Q: What does rigid-ion Morse (force field) give for Zr2GeSiO8 in P-4m2, #115?
A: The volume is 25.5 Å³ per atom.

Q: What does DFT-r2SCAN give for HfW7N8 in Cmmm, #65?
A: The volume is 10.6 Å³ per atom.

In the lab, unstrained BaO2 (I4/mmm) shows a volume of 16.52 Å³/atom (diffraction).
Task: estimate the DFT-PBEsol result for tetragonal BaO2 in I4/mmm (+3% uniaxial strain along [110]).
Answer: volume 16.7 Å³ per atom

Measurements on Li (R-3m) find a volume of 21.06 Å³/atom (20 K, diffraction).
Task: estimate the PET-MAD-S 1.6 (machine-learned potential) result for 9R lithium in R-3m, #166.
Answer: volume 21.1 Å³ per atom

Q: What does DFT-PBEsol give for PtNiGeSi in P21 (+3% biaxial strain in the (100) plane)?
A: The volume is 14.1 Å³ per atom.

Q: What does DFT-r2SCAN give for NbAlN2 in P-3m1, #164 (biaxially strained by +2.4% in the (0001) plane)?
A: The volume is 10.0 Å³ per atom.

Task: estimate the DFT-PBE result for PbHfO2F2 in R3m, #160.
Answer: volume 14.3 Å³ per atom

Q: What does GFN1-xTB (tight binding) give for Sn3Ge3Si4 in Imm2, #44?
A: The volume is 25.5 Å³ per atom.

When SiO2 (C2221) is measured, the volume is 15.08 Å³/atom (diffraction).
Q: What does DFT-PBEsol give for orthorhombic tridymite (silica) in C2221, #20?
A: The volume is 15.4 Å³ per atom.

Task: estimate the PET-OMat-S (machine-learned potential) result for PbZnSe2 in P3m1.
Answer: volume 31.0 Å³ per atom

Q: What does DFT-r2SCAN give for MgZn2O3 in Cm, #8 (biaxially strained by +2.4% in the (100) plane)?
A: The volume is 12.1 Å³ per atom.

Task: estimate the PET-OMat-S (machine-learned potential) result for Pb3Ge2Se5 in R-3m.
Answer: volume 27.0 Å³ per atom